crystal & space group & theory & result & observed \\
\hline
AuInSe2 & P-421m & r2SCAN+rVV10 & bandgap pressure coefficient α_P -36.7 meV/GPa; computed volumetric deformation potential of the energy gap 1.09 eV; computed logarithmic volume derivative of the minimum direct bandgap -0.11 eV; bulk modulus B 29.7 GPa & - \\
Lu2Cu(SO4)2(TeO3)2 & P-1 & r2SCAN+U & magnetization M 0.0 μB per atom & - \\
ScNiZn & Cmcm & DFT-r2SCAN & ω_p 4.75 eV; r.m.s. Fermi speed 4.72 ×10⁵ m/s; resistivity–mean free path product (ρλ) 11.4 ×10⁻¹⁶ Ω m²; minimum plasma frequency 4.17 eV; ω_p,max 5.68 eV; resistivity–mean free path product along the best axis 9.26 ×10⁻¹⁶ Ω m² & - \\
ZrSe2 & P63/mmc & r2SCAN+rVV10 shifted to the HSE06 gap & computed energy difference ΔE (absorption onset minus band gap) 0.88 eV; direct absorption onset at α = 10 μm⁻¹ 1.87 eV; linear absorption coefficient (direct transitions, 589 nm) 17 per μm; maximum theoretical PV efficiency for a 0.5-micrometer-thick absorber (direct absorption only) 7.5 % & - \\
Bi2ZnTiO6 & I4mm & r2SCAN + SOC & VB spin splitting 5 meV; spin-splitting coefficient α_VB 0.16 eV Å; spin-orbit-induced spin splitting in the conduction band 23 meV; coefficient α of the linear-in-k spin splitting in the conduction band 0.49 eV Å & - \\
SrTaON2 & C2/m & r2SCAN shifted to the HSE06 gap & direct absorption onset at α = 1 μm⁻¹ 3.17 eV; computed energy difference ΔE (absorption onset minus band gap) 0.20 eV; direct absorption onset at α = 10 μm⁻¹ 3.27 eV; linear absorption coefficient (direct transitions, 589 nm) 0.00 per μm; maximum theoretical PV efficiency for a 0.5-micrometer-thick absorber (direct absorption only) 2.8 % & - \\
Ag2GeS3 & P2_1/c & DFT-HSE06 & computed min. direct gap 2.22 eV; computed energy gap including spin-orbit interaction 2.00 eV & Ag2GeS3 (Cmc21): smallest direct gap = 2.13 eV (powder, UV-vis diffuse reflectance), band gap = 2.04 eV (powder, UV-vis diffuse reflectance) \\
La12Co5Ga & C2/m & DFT-r2SCAN & shortest La–Co distance 2.44 angstrom; shortest La–Ga distance 3.48 angstrom & - \\
SrLa2YS4 & P2/m & DFT-r2SCAN & ΔH_f -2.4 eV/atom & - \\
Ra4ZrRu3O12 & R-3m & r2SCAN shifted to the HSE06 gap & refractive index n (λ → ∞) 2.84; optical dielectric constant 8.08; refractive index at 589 nm 2.30; optical birefringence (λ → ∞) 1.162; optical birefringence at 589 nm 0.706; direct absorption onset at α = 1 μm⁻¹ 1.46 eV & - \\
NaCuHfTeSe2 & Cmcm & DFT-r2SCAN & Cu quadrupolar coupling magnitude 5.35 MHz; position of the highest-frequency peak in the copper NQR spectrum 3.07 MHz; principal EFG component V_zz at the Hf site 10.8 ×10²¹ V/m²; asymmetry parameter of the electric field gradient at Hf 0.07; Hf quadrupolar coupling magnitude 880 MHz; position of the highest-frequency peak in the hafnium NQR spectrum 189 MHz & - \\
La2Pd3Ge5 & Ibam & DFT-r2SCAN & real part of the dielectric function at 633 nm -1.2; dielectric loss factor ε″ at 633 nm wavelength 18 & - \\
Ti2Pd4Zn3 & C2/m & DFT-r2SCAN & CIE L* 78; a* (CIELAB colour) 1; CIE 1976 b* coordinate 2; chroma C* 2 & - \\
HgAs2 & P2_1/c & r2SCAN+rVV10 & computed min. direct gap 0.59 eV; computed energy gap including spin-orbit interaction 0.35 eV & - \\
Ca2Ag & C2/m & DFT-r2SCAN & smallest silver–silver separation d_min 2.86 angstrom; shortest Ca–Ag distance 3.08 angstrom & - \\
K2InPuCl8 & P2/m & r2SCAN+rVV10 & magnetization M 0.4 μB per atom & - \\
Sr3TeO6 & P2_1/c & DFT-HSE06 & computed min. direct gap 5.33 eV; computed energy gap including spin-orbit interaction 5.15 eV; computed minimum direct band gap with spin-orbit coupling 5.34 eV & - \\
KVHSe2O7 & P21/m & r2SCAN+U & K/G 1.66; longitudinal wave velocity 4.32 km/s; transverse speed of sound 2.50 km/s; mean sound speed 2.77 km/s; characteristic Debye temperature Θ 344 K; minimal lattice thermal conductivity (k_min) 0.90 W/(m·K) & - \\
Na2LiBe2H7 & P-42_1m & DFT-HSE06 & computed VBM–CBM gap 5.9 eV & - \\
Mg2Al3MoS8 & R-3m & r2SCAN shifted to the HSE06 gap & refractive index n (λ → ∞) 2.36; optical dielectric constant 5.57; refractive index at 589 nm 2.47; optical birefringence (λ → ∞) 0.104; optical birefringence at 589 nm 0.143; Abbe value 15 & - \\
Ti6Au2ON & Fm-3m & DFT-r2SCAN & number of 2p electrons per nitrogen atom in filled states 4.1; centroid of the occupied N 2p PDOS (E_F = 0) -5.64 eV & - \\
LaP2 & P2_1/c & DFT-r2SCAN & bandgap pressure coefficient α_P -27.2 meV/GPa; computed volumetric deformation potential of the energy gap 2.00 eV; computed logarithmic volume derivative of the minimum direct bandgap 0.65 eV; bulk modulus B 73.5 GPa & - \\
Sc4Sb2PSe & P2/m & DFT-r2SCAN & CIE L* 68; a* (CIELAB colour) 0.00; CIE 1976 b* coordinate -5; chroma C* 5 & - \\
CsErZnSe3 & Cmcm & r2SCAN+rVV10 & principal EFG component V_zz at the Cs site 6.06 ×10²¹ V/m²; asymmetry parameter of the electric field gradient at Cs 0.41; Cs quadrupolar coupling magnitude 0.503 MHz; position of the highest-frequency peak in the cesium NQR spectrum 0.106 MHz; principal EFG component V_zz at the Zn site -3.68 ×10²¹ V/m²; asymmetry parameter of the electric field gradient at Zn 0.20 & - \\